First-principles data

[PBE+D3] GaAl (R-3m), (10-10) surface, 8.4 Å film: computed electronic band gap = 0.0 eV
[PBEsol] palladium (111) surface, 20.1 Å thick: computed electronic band gap = 0.0 eV [measured: bulk Pd (Fm-3m): band gap 0 eV (a metal, no gap)]
[HSE06] H₂P₂ZrO₆ (P3̄m1), two-dimensional crystal, 2 layers thick: computed electronic band gap = 6.1 eV
[LDA] PtCdSb3 (I4mm), sheet, 1 layer: computed electronic band gap = 0.0 eV
[PW91] Ga₃As₂Sb (C2): computed electronic band gap = 0.3 eV
[HSE03] trigonal tellurium (0001) surface (P3₁21), 6.0 Å thick: computed electronic band gap = 0.7 eV [measured: bulk Te (hexagonal, P3121): band gap 0.34 eV]
[PBE+D3(BJ)] ZnCdSSe (I2₁2₁2₁): computed electronic band gap = 1.0 eV [measured: Cd0.5Zn0.5S0.5Se0.5 (wurtzite, P63mc): band gap 2.45 eV (film, 300 K, optical transmission)]
[LDA] Si₂CGe (112̄0) surface (R3m), 5.1 Å thick: computed electronic band gap = 0.0 eV
[PBEsol] BeZnO₂ (Cm): computed electronic band gap = 2.5 eV
[HSE06@PBE] tetragonal hafnium oxide (100) surface, 3.6 Å thick: computed electronic band gap = 5.6 eV [measured: bulk HfO2 (monoclinic, P21/c): band gap 5.8 eV]
[r2SCAN] In₂AlSbAs₂ (P3m1): computed electronic band gap = 0.0 eV
[PBEsol] NiCu₂ (311) surface (Fm3̄m), 11.4 Å thick: computed electronic band gap = 0.0 eV
[HSE06@PBE] Sn₂SiGeO₈ (Cmmm): computed electronic band gap = 3.3 eV
[PBE0@PBE] orthorhombic germanium monosulfide (Pnma), two-dimensional crystal, 1L: computed electronic band gap = 3.1 eV [measured: GeS (Pnma): band gap 1.6 eV (nanostructure, 60 layers, absorption edge)]
[PBE] Ge₂SiC (112̄0) surface (P3m1), 9.0 Å thick: computed electronic band gap = 0.0 eV
[PBEsol] WTeSe, two-dimensional crystal: computed electronic band gap = 0.0 eV
[PBE] Ir₃Ru (Imm2): computed electronic band gap = 0.0 eV
[HSE06@PBE] beryllium chloride (P3̄m1), two-dimensional crystal, 4 layers thick: computed electronic band gap = 7.2 eV
[PBEsol] Mg₆TeSeO₁₂ (R3̄): computed electronic band gap = 2.7 eV
[PBE] SiGeO₄ (P4̄2₁m): computed electronic band gap = 2.6 eV
[PBEsol] CoNiAs₂ (001) surface (Pnnm), 12.7 Å thick: computed electronic band gap = 0.0 eV
[optB88-vdW] TaMoN₂ (101̄0) surface (P3̄m1), 5.0 Å thick: computed electronic band gap = 0.0 eV
[LDA] mohite (dicopper tin trisulfide), (010) surface, 11.3 Å thick (remark: doubtful: the gap is so narrow that the bands may be crossed or inverted): computed electronic band gap = 0.1 eV
[PBE+D4] Na3SbS4 (I-43m): computed electronic band gap = 1.7 eV